Simulation summary

## Au5Ag4Zn (P4/mmm), (101) surface, 11.4 Å film
r2SCAN+SOC results
remark: doubtful
N(E) within ~0.2 eV of EF: 0.309 states/eV per atom

## (100)-oriented Cs2SnCl2At2 surface (I4/mmm, no. 139), film 5.6 angstroms in thickness
PET-MAD-S 1.6 (machine-learned potential) results
surface energy γ: 0.13 J/m^2

## HfPdSb (Pnma, no. 62)
TM results
N(E) within ~0.4 eV of EF: 0.429 states/eV per atom

## Ta2Si (I4/mcm, no. 140), Pb substituting for Ta (PbTa), 1 in every 16 substituted
hybrid DFT (HSE06) results
N(E) within ~0.4 eV of EF: 0.419 states/eV per atom

## (10-10)-oriented CaSn2Te3 surface (P-3m1, no. 164), film 7.7 angstroms in thickness
DFT-PBEsol results
electron affinity (EA): 4.29 eV

## orthorhombic MgSiN2 (Pna21), Zn substituting for Si, 1 in 8
DFT (r2SCAN) results
total spin magnetic moment of the cell: 2 μ_B
largest single-site spin moment (m_max): 0.383 μ_B

## (010)-oriented Sc6Au5Ag surface (Cmmm, no. 65), film 21.5 angstroms in thickness
DFT (r2SCAN) results
surface energy γ: 1.20 J/m^2

## HRhS2 (Pmn2_1, no. 31), isolated sheet, 1L
r2SCAN+D3(BJ) results
electron affinity (EA): 4.83 eV

## tetragonal SrTiO3 (I4/mcm), Nb substituting for Ti, 1 in 8
DFT-PBEsol results
remark: doubtful
total spin magnetic moment of the cell: 0.221 μ_B
largest single-site spin moment (m_max): 0.029 μ_B

## Cs2SnCl4Br2 (I4/mmm), neutral Cl interstitial, 36-atom cell, from the pure elements
r2SCAN+D3(BJ) results
remark: doubtful: it includes the strain energy of another functional's geometry
E_f: 1.16 eV

## (10-10)-oriented Hf2N surface (P-3m1, no. 164), film 16.7 angstroms in thickness
DFT (r2SCAN) results
work function φ: 3.65 eV

## TiCuAl5 (R3m, no. 160)
DFT-PBEsol results
lattice constant a: 2.811 Å
unit cell dimension c: 47.41 Å

## WC-type VN
LAK results
average volume per atom: 8.7 Å3/atom
experimental value: VN (Fm-3m): volume 8.82 Å³/atom (293 K, diffraction)

## TaWCr2 (P4/mmm, no. 123)
DFT-PBEsol results
N(E) within ~0.4 eV of EF: 0.609 states/eV per atom

## thortveitite-type Sc2Ge2O7 (C2/m, no. 12), As substituting for Ge (AsGe), 1 in every 8 substituted
DFT (r2SCAN) results
remark: doubtful: two programs disagree under PBEsol
ΔE_sub: 3.19 eV

## PaCl4 (I41/amd), (001) surface, 9.4 Å film
DFT (r2SCAN) results
remark: doubtful: it includes the strain energy of another functional's geometry
surface energy γ: 0.09 J/m^2

## (010)-oriented Ca2Pd2Bi surface (C2/c, no. 15), film 11.3 angstroms in thickness
r2SCAN+SOC results
surface energy γ: 0.76 J/m^2

## NbW (Fd-3m, no. 227)
DFT-PBEsol results
average volume per atom: 16.4 Å3/atom

## (11-20)-oriented KIrS2 surface (R3m, no. 160), film 16.6 angstroms in thickness
HISS+SOC results
calculated minimum vertical band gap: 1.881 eV

## alpha-V2O5 (Pmmn)
DFT-PBEsol results
calculated largest energy gap near the Fermi level: 1.821 eV
calculated energy separation between the highest filled and lowest empty states: 1.821 eV
experimental value: band gap 2.17 eV (n-type, bulk oxide)

## Ni9Si2Sb (P4/mmm, no. 123), neutral vacant Sb site (VSb), 48-atom cell, μi = μi(pure element)
DFT (r2SCAN) results
E_f: 1.91 eV

## Ca2PbBr6 (C2/m, no. 12)
HSE06+D3 results
lattice constant a: 17.91 Å
b-axis lattice constant: 4.325 Å
unit cell dimension c: 8.194 Å
ρ: 4.046 g/cm3
mean nearest-neighbour (NN) spacing: 2.926 Å
β (conventional cell): 97.55 deg

## NiAg11Sn4 (Pmm2, no. 25), Au substituting for Ag (AuAg) (site 1 of 7), 1 in every 22 substituted
rev-vdW-DF2 results
remark: doubtful: it includes the strain energy of another functional's geometry
ΔE_sub: -0.18 eV

## Hg2Zn3S5 (Imm2), (100) surface, 5.9 Å film
hybrid DFT (HSE06) results
surface energy γ: 0.36 J/m^2